When Pb2ZrSnSe6 (Cm, #8) is calculated with HSE06@PBE, the theoretical minimum direct band gap is 1.575 eV. When Li4Zn4AsP3 (P-43m, #215) is calculated with PBE, the theoretical minimum direct band gap is 1.057 eV. We ran rev-vdW-DF2 on GaB3N3P (Pmm2, #25) (at a pressure of 2 GPa) and found that its theoretical minimum direct band gap is 1.582 eV. When CsLiZnF4 (P4/mmm, #123) is calculated with HSE06@PBE, the theoretical minimum direct band gap is 7.474 eV. When TiSn3O8 (I-42m, #121) is calculated with LAK, the theoretical minimum direct band gap is 2.957 eV. When SiO2 (P42/mnm) is measured, the optical gap is 8.75 eV (single crystal, 290 K, optical absorption threshold). When rutile-type SiO2 is calculated with optB88-vdW, the theoretical minimum direct band gap is 5.376 eV. When Cu4ICl3 (P-43m) (-1% biaxial strain in the (111) plane) is calculated with PBE0 (remark: doubtful: the pseudopotential, basis or grid may have caused an error), the theoretical minimum direct band gap is 2.259 eV. Measurements on GaP0.5As0.5 (alloy, F-43m) find a smallest direct gap of 2.04 eV (polycrystal, 1e+17 carriers per cm³, 300 K, electroreflectance). When CuPt-ordered Ga2PAs (R3m, #160) is calculated with HSE06+D3(BJ), the theoretical minimum direct band gap is 1.907 eV. When Sc2AlGaO6 (R3, #146) is calculated with LDA, the theoretical minimum direct band gap is 4.433 eV. As measured, AlP (F-43m) has a smallest direct gap of 3.62 eV (zincblende, 300 K, excitonic gap, photoluminescence). When B3 AlP is calculated with PBE0, the theoretical minimum direct band gap is 5.144 eV. When Ge13Si3 (Cm, #8) (-0.5% [010] uniaxial strain) is calculated with HSE06@PBE, the theoretical minimum direct band gap is 0.737 eV. We ran PBE0@PBE on RbBiO2 (R-3m, #166) and found that its theoretical minimum direct band gap is 3.426 eV. Measurements on unstrained TlCl (Pm-3m) find a smallest direct gap of 3.42 eV. We ran HSE06@PBE on TlCl (Cmcm, #63) (+1% (100) biaxial strain) and found that its theoretical minimum direct band gap is 2.953 eV. We ran PBEsol+D3 on AlBN2 (P-6m2, #187) and found that its theoretical minimum direct band gap is 2.347 eV. We ran HSE06@PBE on Al2AsPO8 (I-4, #82) (+1.2% (001) biaxial strain) and found that its theoretical minimum direct band gap is 6.638 eV. When La2BiAlO6 (C2/m, #12) is calculated with PBEsol0, the theoretical minimum direct band gap is 4.835 eV. Measurements on unstrained AlN (hexagonal, P63mc) find a band gap of 6.3 eV. We ran r2SCAN on wurtzite AlN (keeping the GaN lattice) and found that its theoretical minimum direct band gap is 4.195 eV. We ran r2SCAN+D3(BJ) on In3GaTe4 (P3m1) and found that its theoretical minimum direct band gap is 0.571 eV. When CuBiO2 (Immm) (-2.25% biaxial strain in the (010) plane, other dimensions held) is calculated with HSE06, the theoretical minimum direct band gap is 1.663 eV. When Ba4Se3S (Pm-3m, #221) is calculated with PBE, the theoretical minimum direct band gap is 2.064 eV. When Al4As3Sb (Pmm2, #25) (-0.8% (100) biaxial strain) is calculated with PBEsol0, the theoretical minimum direct band gap is 2.310 eV. When BaSrZr2O6 (Amm2, #38) (+2.25% [100]/[010] shear strain) is calculated with HSE06@PBE, the theoretical minimum direct band gap is 5.368 eV. Measurements on MgZnO2 (alloy, P63mc) find a band gap of 4.5 eV (film). We ran HSE06@PBE on MgZnO2 (Ima2, #46) (+2.25% [010] uniaxial strain) and found that its theoretical minimum direct band gap is 3.527 eV. We ran HSE06@PBE on InGaS2 (R3m, #160) and found that its theoretical minimum direct band gap is 1.632 eV.